Simulation summary

| compound | symmetry | case | functional | computed band gap [eV] | lab value |
|---|---|---|---|---|---|
| rhombohedral AlGaO₃ | R32 | +0.5% biaxial strain in the (0001) plane | HSE06@PBE | 5.73 | AlGaO3 (alloy, R-3c): band gap = 6.45 eV (film, XPS energy-loss onset) |
| tetragonal O₃PbSn | P4mm | - | GW (G0W0 from LDA) | 2.78 | O3PbSn (Fd-3m): band gap = 2.8 eV (powder, UV-vis diffuse reflectance) |
| GaInO₃ II | - | +3% uniaxial strain along [0001] | PBE0@PBE | 3.78 | unstrained GaInO3 (β-Ga2O3 type, C2/m): band gap = 3.3 eV (approximate) |
| tetragonal Nb₂O₆Sr | P4/mmm | +2.25% biaxial strain in the (001) plane | HSE06@PBE | 3.40 | unstrained Nb2O6Sr (P21/c): band gap = 4.18 eV (powder, UV-vis diffuse reflectance absorption edge) |
| rhombohedral Ag₂AuIrLu₄ | R3̄m | - | r²SCAN | 0.00 | - |
| rock-salt BaSe | - | - | HSE06@PBE | 2.81 | band gap = 3.7 eV |
| rhombohedral CdInO₄Y | R3m | at 7.5 GPa | HSEsol | 2.47 | - |
| orthorhombic Al₂N₃Y | Immm | - | HSE | 2.50 | - |
| monoclinic Ga₃In₃S₂Se₄ | Cm | -3% uniaxial strain along [100], other dimensions held | HSE06@PBE | 1.28 | - |
| TiSnO4 | Pnc2 | -1.6% uniaxial strain along [010] | GGA-PBEsol | 2.77 | - |
| cubic AgCo₄InS₈ | F4̄3m | at 4 GPa | HSE | 1.42 | - |
| MnFeNi2 | P4mm | - | GGA-PBE | 0.00 | - |